Q: What does RPBE give for a (1110)-oriented surface of TiNi$_{5}$Pt$_{5}$ZnAl$_{8}$ (space group I-4m2)?
A: The C adsorption energy (RPBE) is 2.48 eV.

Q: What does the study of doping limits (r2SCAN+rVV10, against HSE06's band edges) give for magnesium indium telluride (MgIn$_{2}$Te$_{4}$) (space group R-3m)?
A: The p-type pinning energy relative to the VBM is 0.44 eV and the n-type doping limit (E$_{CBM}$ − E$_{F}$) is -0.02 eV.

Q: What does r2SCAN give for the (10-1) surface of ScHf8TiN12 (space group P2/m)?
A: The work function φ is 2.2 eV.

Q: What does r2SCAN give for B2 VRu (space group Pm-3m)?
A: The volume is 13 Å³ per atom.
Measurements on VRu (Pm-3m) find a volume of 13.50 Å³/atom (diffraction).

Task: estimate the r2SCAN+rVV10 result for SnSbTe$_{2}$I (space group P321).
Answer: volume 36 Å³ per atom

Task: estimate the r2SCAN result for BiMgTaO6 (space group P42nm).
Answer: density 7.79 g/cm³ and cohesion energy 5.46 eV/atom

Q: What does r2SCAN give for MoRe$_{2}$PtC$_{2}$ (space group P-6m2)?
A: The density is 16.16 g/cm³, the cohesion energy is 6.92 eV/atom and the DOS(E$_{F}$) is 0.491 per eV per atom.

Task: estimate the r2SCAN result for CsPdPtGe2 (space group F222).
Answer: density 7.38 g/cm³, energy relative to competing phases 18 meV/atom, cohesion energy 4.10 eV/atom and DOS(E$_{F}$) 0.31 per eV per atom

Task: estimate the r2SCAN+rVV10 result for KYGeO4 (space group Pnma).
Answer: density 4.16 g/cm³, energy relative to competing phases 12 meV/atom and cohesion energy 5.63 eV/atom

Task: estimate the r2SCAN result for NiAs-type MoN (space group P63/mmc).
Answer: net magnetization 0.0 μB/atom

Q: What does r2SCAN give for a (111)-oriented surface of lanthanum rhodate (LaRhO$_{3}$) (space group Pnma) (remark: may be polar)?
A: The surface formation energy is 1.7 J m-2.

Task: estimate the r2SCAN result for HT-TiPtGe (space group Pnma).
Answer: density 11.22 g/cm³, cohesion energy 5.59 eV/atom and DOS(E$_{F}$) 0.124 per eV per atom

Q: What does HSE06 give for ZnS2 (space group P-421m)?
A: The net magnetization is 0.0 μB/atom.

Task: estimate the HSE06 result for CsLuO$_{2}$ (space group P6$_{3}$/mmc).
Answer: theoretical band gap E$_{g}$ 4.0 eV

Q: What does r2SCAN+rVV10 give for Ba$_{3}$SnP$_{3}$ (space group P2$_{1}$/c)?
A: The volume is 31 Å³ per atom.

Q: What does r2SCAN give for FeIr2Be (space group Fm-3m)?
A: The volume is 12 Å³ per atom.

Q: What does PBEsol give for LaNiC2 (space group Amm2)?
A: The shear modulus G is 84 GPa and the Young's modulus of elasticity is 213 GPa.

Q: What does r2SCAN+rVV10 give for CsBa$_{6}$HfRu$_{4}$O$_{18}$ (space group R3m)?
A: The bulk modulus is 73 GPa.

Task: estimate the r2SCAN+U result for La16CuNi7O32 (space group P-1) (element: O, face: (1 -1 0)).
Answer: E$_{f}$(V_O) at the surface 3.26 eV

Task: estimate the PBE0 result for LaNdO$_{3}$ (space group Pna2$_{1}$) (remark: 4f levels left out).
Answer: theoretical E$_{g}$^dir 6.16 eV and theoretical band gap including spin-orbit coupling 6.14 eV

Q: What does r2SCAN give for VS2 (space group I-4m2)?
A: The volume is 18 Å³ per atom.

Q: What does r2SCAN give for Ta$_{5}$WSb$_{2}$ (space group P4/mmm)?
A: The shear modulus G is 84 GPa and the Young's modulus of elasticity is 220 GPa.

Q: What does r2SCAN give for La2(O2)3 (space group R-3c)?
A: The net magnetization is 0.0 μB/atom.

Task: estimate the r2SCAN result for a (010)-oriented surface of SrNiO$_{2}$ (space group C2/c) (without spin polarization).
Answer: ionization potential (IP) 1.9 eV

Q: What does r2SCAN give for ZnTa27WSi8N40 (space group R3m)?
A: The net magnetization is 0.0 μB/atom.

Task: estimate the r2SCAN result for Al2CoRu2Ti (space group P3m1).
Answer: bulk modulus 200 GPa

Task: estimate the r2SCAN result for SrAlGeH (space group P3m1).
Answer: shear modulus G 44 GPa and Young's modulus of elasticity 103 GPa

Task: estimate the r2SCAN result for InAlCl$_{4}$ (space group P2$_{1}$/c).
Answer: volume 30 Å³ per atom
When InAlCl4 (Pnma) is measured, the volume is 29.78 Å³/atom (298 K, diffraction).

Q: What does r2SCAN give for CaNi2Ga (space group Pmma)?
A: The volume is 17 Å³ per atom.

Q: What does r2SCAN give for AgReO3 (space group F-43m)?
A: The density is 8.38 g/cm³, the energy relative to competing phases is 224 meV/atom, the cohesion energy is 4.97 eV/atom and the DOS(E$_{F}$) is 0.30 per eV per atom.

Q: What does r2SCAN give for ScCoRuSi (space group F-43m)?
A: The density is 7.37 g/cm³, the energy relative to competing phases is 99 meV/atom, the cohesion energy is 5.56 eV/atom and the DOS(E$_{F}$) is 0.06 per eV per atom.

Q: What does HSE06 give for BaCa$_{3}$N$_{2}$F$_{2}$ (space group P2/c)?
A: The ΔE$_{f}$ is -2.0 eV/atom.